Calculated properties

r2SCAN+rVV10 predicts that ThGe (space group Fm-3m) has an energy of formation of -0.90 eV/atom.
r2SCAN+rVV10 predicts that the (010) facet of orthorhombic BaPd (space group Cmcm, no. 63) has a surface energy of 0.45 J/m2.
r²SCAN gives the (110) facet of fluorite-type copper dialuminide a work function of 4.60 eV.
r²SCAN predicts that HoNiTe2 (space group P-3m1) (remark: 4f moments left out; the magnetic order is undecided) has a largest atomic moment of 0.46 μB, a magnetisation of 0.06 T, a size of the spin polarisation at Fermi level of 12 % and a lead of parallel spins over the best other order of 1 meV per magnetic atom.
VASP (PBE) gives Sc in Rh at 600 °C and −0.8 GPa (remark: positive pressure is hydrostatic tension) a solute-vacancy binding energy of 0.105 eV, an exchange barrier of 0.614 eV, a solute's relaxation volume of 4.54 Å³ and a log10 of the solute's D in cm²/s of -19.72.
r²SCAN gives hexagonal ZrPtGa (space group P-62m, no. 189) a calculated band gap of 0.00 eV.
r²SCAN predicts that tetragonal Pd8P (space group P4/nmm, no. 129) (remark: the magnetic order is undecided) has a net moment of 0.07 μB/atom.
r2SCAN+rVV10 predicts that the (100) surface of HfPd (space group Pmma) has a work function of 4.03 eV.
r²SCAN gives ZrO2 (space group P42/nmc) an energy of formation of -3.71 eV/atom. As measured, ZrO2 (phase not stated) has a formation enthalpy of -1098 kJ/mol (298.15 K).
GGA-PBEsol gives PrP (space group Fm-3m) a volume of 25.3 Å³/atom. Measurements on it find a volume of 25.78 Å³/atom (diffraction).
HSE predicts that monoclinic ZrSnO4 (space group P2/c, no. 13) has a calculated band gap of 5.29 eV.
r2SCAN+rVV10 predicts that fluorite-type barium bromide has a net moment of 0.00 μB/atom.